Simulation summary

## NaLi$_{2}$F$_{3}$ [I4/mmm]
GGA-PBE results
formation energy: -2.82 eV per atom

## C14 TiCr2 [P63/mmc]
BLYP results
remark: doubtful: it includes the strain energy of another functional's geometry
formation energy: -0.07 eV per atom

## barium aluminum tantalate (Ba$_{2}$AlTaO$_{6}$) [Fm-3m]
SevenNet-0 (machine-learned potential) results
formation energy: -3.03 eV per atom

## cubic strontium titanium oxide [Pm-3m]
SevenNet-l3i5+D3(BJ) (machine-learned potential) results
formation energy: -3.24 eV per atom
lab value: formation enthalpy -1671 kJ/mol (298 K, Kubaschewski's thermochemical tables)